DFT results

[DFT (PBEsol)] Si8Ge7C [F-43m, cubic], +1% biaxial strain in the (001) plane: theoretical density = 3.862 g/cm^3, nearest-neighbor distance averaged over all atoms = 2.270 Å, minimum distance from Ge to its nearest neighbors = 2.355 Å, distance from Ge to its farthest first-shell neighbor = 2.453 Å, strain along the (001) plane normal = -0.855 %
[DFT (PBE)] Co2Ni2GeSi3 [Pm]: theoretical density = 6.593 g/cm^3, nearest-neighbor distance averaged over all atoms = 2.293 Å, a = 5.277 Å, lattice constant b = 3.197 Å, length of lattice vector c = 5.854 Å, angle between the a and c axes of the conventional cell = 90.08 deg
[DFT (PBEsol)] In2Pb [Fm-3m]: theoretical density = 7.613 g/cm^3, nearest-neighbor distance averaged over all atoms = 3.139 Å, a = 7.250 Å, average nearest-neighbor distance at the 4-coordinate In site = 3.139 Å
[PBE+D3(BJ)] MgHgS10 [C2/m, monoclinic]: theoretical density = 3.434 g/cm^3, nearest-neighbor distance averaged over all atoms = 2.155 Å, a = 8.919 Å, lattice constant b = 7.986 Å, length of lattice vector c = 7.794 Å, angle between the a and c axes of the conventional cell = 108.1 deg
[DFT (LDA)] LaHfPt2 [Amm2, orthorhombic]: theoretical density = 14.26 g/cm^3, nearest-neighbor distance averaged over all atoms = 2.827 Å, a = 4.387 Å, lattice constant b = 3.561 Å, length of lattice vector c = 10.55 Å, average nearest-neighbor distance at the 5-coordinate La site = 2.862 Å
[DFT (PBE)] PbSnO3 [P4mm, tetragonal]: theoretical density = 8.699 g/cm^3, nearest-neighbor distance averaged over all atoms = 2.160 Å, a = 4.128 Å, length of lattice vector c = 4.189 Å, smallest separation between any lead atom and another atom = 2.589 Å [expt.: PbSnO3 (phase not stated): density 8.1 g/cm³]
[DFT (PBE)] InGaScAs3 [P3m1]: theoretical density = 4.580 g/cm^3, nearest-neighbor distance averaged over all atoms = 2.582 Å, a = 4.236 Å, length of lattice vector c = 10.60 Å, average nearest-neighbor distance at the 4-coordinate Sc site = 2.638 Å
[DFT (PBE)] AuGaSe2 [P3m1] (remark: doubtful): theoretical density = 6.574 g/cm^3, length of lattice vector c = 6.816 Å
[rev-vdW-DF2] Au2ClI [Amm2, orthorhombic]: theoretical density = 9.987 g/cm^3, nearest-neighbor distance averaged over all atoms = 2.736 Å, a = 3.968 Å, lattice constant b = 4.413 Å, length of lattice vector c = 10.57 Å, first-shell ⟨d⟩ at the Au site = 2.979 Å
[DFT (PBE)] TaRu3 [Pm-3m, cubic]: theoretical density = 13.60 g/cm^3, nearest-neighbor distance averaged over all atoms = 2.755 Å, a = 3.896 Å, average nearest-neighbor distance at the 12-coordinate Ru site = 2.755 Å
[DFT (PBE)] ZnCd2 [I4/mcm, tetragonal]: theoretical density = 7.867 g/cm^3, nearest-neighbor distance averaged over all atoms = 2.797 Å, a = 6.963 Å, length of lattice vector c = 5.054 Å, average nearest-neighbor distance at the 15-coordinate Cd site = 3.281 Å
[PBE+D3(BJ)] MgIn2Se4 [Fd-3m]: theoretical density = 5.239 g/cm^3, nearest-neighbor distance averaged over all atoms = 2.627 Å, a = 11.30 Å, smallest separation between any indium atom and another atom = 2.754 Å
[DFT (PBEsol)] Hg2STe [P3m1, trigonal]: theoretical density = 7.771 g/cm^3, nearest-neighbor distance averaged over all atoms = 2.618 Å, a = 4.381 Å, length of lattice vector c = 7.210 Å, average nearest-neighbor distance at the 4-coordinate Hg site = 2.695 Å
[DFT (PBE)] Ca2OBr2 [Cmmm, orthorhombic]: theoretical density = 3.522 g/cm^3, nearest-neighbor distance averaged over all atoms = 2.615 Å, a = 5.701 Å, lattice constant b = 12.37 Å, length of lattice vector c = 3.423 Å, average nearest-neighbor distance at the 2-coordinate Ca site = 2.304 Å
[DFT (r2SCAN)] B6NP3Sb2 [P3m1, trigonal]: theoretical density = 4.454 g/cm^3, nearest-neighbor distance averaged over all atoms = 1.930 Å, a = 3.326 Å, length of lattice vector c = 16.17 Å, first-shell ⟨d⟩ at the B site = 2.035 Å
[DFT (PBEsol)] ZrNi2Sb [P63/mmc, hexagonal]: theoretical density = 8.838 g/cm^3, nearest-neighbor distance averaged over all atoms = 2.581 Å, a = 4.185 Å, length of lattice vector c = 8.186 Å, average nearest-neighbor distance at the 14-coordinate Zr site = 2.930 Å
[rev-vdW-DF2] AgInTe2 [R3m, rhombohedral]: theoretical density = 7.167 g/cm^3, nearest-neighbor distance averaged over all atoms = 2.890 Å, a = 4.424 Å, length of lattice vector c = 19.60 Å, average nearest-neighbor distance at the 6-coordinate In site = 2.985 Å [expt.: AgInTe2 (chalcopyrite, I-42d): density 6.12 g/cm³ (X-ray)]
[DFT (PBE)] Zn [R-3m, rhombohedral]: theoretical density = 6.964 g/cm^3, nearest-neighbor distance averaged over all atoms = 2.657 Å, a = 4.274 Å, length of lattice vector c = 2.957 Å, average nearest-neighbor distance at the 6-coordinate Zn site = 2.657 Å [expt.: Zn (hcp, P63/mmc): density 7100 kg/m³ (293 K)]
[PBE+D3(BJ)] NiTe2 [P63/mmc, hexagonal]: theoretical density = 7.723 g/cm^3, nearest-neighbor distance averaged over all atoms = 2.584 Å, a = 3.656 Å, length of lattice vector c = 11.66 Å, smallest separation between any nickel atom and another atom = 2.584 Å [expt.: NiTe2 (hexagonal, P-3m1): density 7.575 g/cm³ (300 K)]
[DFT (r2SCAN)] Pb2HfTiO6 [P4/mmm]: theoretical density = 9.274 g/cm^3, nearest-neighbor distance averaged over all atoms = 2.144 Å, a = 4.055 Å, length of lattice vector c = 8.022 Å, average nearest-neighbor distance at the 6-coordinate Hf site = 2.051 Å
[DFT (PBEsol)] MnIr3 [P63/mmc] (remark: not the ground state): theoretical density = 19.61 g/cm^3, nearest-neighbor distance averaged over all atoms = 2.630 Å, a = 5.371 Å, length of lattice vector c = 4.281 Å, average nearest-neighbor distance at the 12-coordinate Ir site = 2.666 Å
[DFT (PBE)] fcc Cu: theoretical density = 8.777 g/cm^3, nearest-neighbor distance averaged over all atoms = 2.571 Å, a = 3.636 Å, average nearest-neighbor distance at the 12-coordinate Cu site = 2.571 Å [expt.: density 8960 kg/m³ (at STP), a = 3.615 Å (face-centered cubic, 300 K)]
[DFT (PBEsol)] HfNb3Ge4 [Pmmn, orthorhombic]: theoretical density = 9.192 g/cm^3, nearest-neighbor distance averaged over all atoms = 2.645 Å, a = 3.627 Å, lattice constant b = 7.746 Å, length of lattice vector c = 9.615 Å, average nearest-neighbor distance at the 12-coordinate Ge site = 2.917 Å
[DFT (PBEsol)] ZrMoWTiO8 [Pm]: theoretical density = 6.623 g/cm^3, nearest-neighbor distance averaged over all atoms = 1.979 Å, a = 4.789 Å, lattice constant b = 2.980 Å, length of lattice vector c = 9.610 Å, angle between the a and c axes of the conventional cell = 91.39 deg
[rVV10] ZrMoSe4 [P2/m, monoclinic]: theoretical density = 6.007 g/cm^3, nearest-neighbor distance averaged over all atoms = 2.633 Å, a = 6.217 Å, lattice constant b = 3.592 Å, length of lattice vector c = 6.227 Å, angle between the a and c axes of the conventional cell = 90.02 deg
[DFT (PBE)] MgHfO3 [R3c]: theoretical density = 7.195 g/cm^3, nearest-neighbor distance averaged over all atoms = 2.044 Å, a = 5.294 Å, length of lattice vector c = 14.30 Å, average nearest-neighbor distance at the 6-coordinate Hf site = 2.103 Å
[DFT (PBE)] WS3 [P4/ncc, tetragonal]: theoretical density = 4.184 g/cm^3, nearest-neighbor distance averaged over all atoms = 2.225 Å, a = 5.848 Å, first-shell ⟨d⟩ at the S site = 2.294 Å
[DFT (PBEsol)] ScMg2Se3F [P-6m2, hexagonal]: theoretical density = 4.582 g/cm^3, nearest-neighbor distance averaged over all atoms = 2.551 Å, a = 3.788 Å, length of lattice vector c = 10.19 Å, average nearest-neighbor distance at the 6-coordinate Mg site = 2.703 Å
[DFT (LDA)] Pt4AgAuIn2 [P4/mmm]: theoretical density = 17.11 g/cm^3, nearest-neighbor distance averaged over all atoms = 2.802 Å, a = 4.062 Å, length of lattice vector c = 7.735 Å, average nearest-neighbor distance at the 12-coordinate Au site = 2.830 Å
[DFT (PBEsol)] V3Cr [Fm-3m, cubic]: theoretical density = 6.859 g/cm^3, nearest-neighbor distance averaged over all atoms = 2.525 Å, a = 5.832 Å, average nearest-neighbor distance at the 8-coordinate Cr site = 2.525 Å
[PBE+D3(BJ)] InGaS2 [P-3m1, trigonal]: theoretical density = 4.333 g/cm^3, nearest-neighbor distance averaged over all atoms = 2.442 Å, a = 3.723 Å, length of lattice vector c = 15.88 Å, average nearest-neighbor distance at the 3-coordinate S site = 2.442 Å
[DFT (PBEsol)] fluorite-type AuAl2, +0.75% uniaxial strain along [001]: theoretical density = 7.702 g/cm^3, nearest-neighbor distance averaged over all atoms = 2.600 Å, minimum distance from Au to its nearest neighbors = 2.600 Å, distance from Au to its farthest first-shell neighbor = 2.600 Å, average Poisson strain = -0.294 % [expt.: unstrained AuAl2 (C1, Fm-3m): density 7.5 g/cm³]